1. orthorhombic ordered HgS₀.₇₅Te₀.₂₅ (Amm2): DFT-PBEsol volume 27.5 Å³ per atom
2. D019 Ni₃Sn: r2SCAN+rVV10 volume 12.4 Å³ per atom [expt.: volume 12.89 Å³/atom (diffraction)]